First-principles data

[PBEsol] TaHfC2 (space group R-3m, #166): ΘD (elastic) = 582.6 K
[HSE06] HfSiC2 (space group R3m, #160), +2.4% biaxial strain in the (0001) plane, other dimensions held: calculated direct band gap = 2.208 eV
[PET-MAD-S 1.6 (machine-learned potential)] ScInN2 (space group R3m, #160) (remark: without LO-TO splitting): ω_max(Γ) = 578 cm⁻¹
[RPBE] SnSiO4 (space group I-4) (remark: doubtful): hole conductivity effective mass (directional harmonic mean) = 4.763 m0
[PBEsol] AlB2-type ScB2: mean atomic volume = 10 Å3/atom; vs experiment: volume 10.08 Å³/atom (diffraction)
[vdW-DF-C09] AlPSe4 (space group I-4): ΘD (elastic) = 227.9 K
[r2SCAN] YHg2 (space group P6/mmm, #191): density = 11.30 g/cm³, mean nearest-neighbour distance = 2.979 Å, cell parameter a = 4.870 Å, c lattice constant = 3.507 Å, mean distance d_avg of the 14 nearest atoms from the Y site = 3.341 Å; vs experiment: a = 4.771, c = 3.536 Å (diffraction)
[PBE] CaZn2Sb2 (space group P-3m1, #164), -1.5% biaxial strain in the (0001) plane: N(E) within ~0.2 eV of EF = 0.027 states/eV per atom
[vdW-DF-cx] AuIn2Sn (space group P-6m2, #187), on the lattice of AuAg2Sn (remark: doubtful): mean magnitude of the group velocity on the Fermi surface = 10.83 10⁵ m/s
[PET-OMAD-S (machine-learned potential)] Zr2TiB6 (space group R-3m, #166): bulk modulus = 228 GPa
[PET-OMat-S (machine-learned potential)] CsCl-type LiAg, +2% biaxial strain in the (110) plane: mean atomic volume = 16 Å3/atom; vs experiment: unstrained LiAg (Pm-3m): volume 15.90 Å³/atom (diffraction)
[PW91] TiAl (space group P-3m1): formation energy from the elements = -0.2 eV/atom; vs experiment: TiAl (δ): formation enthalpy -73.9 kJ/mol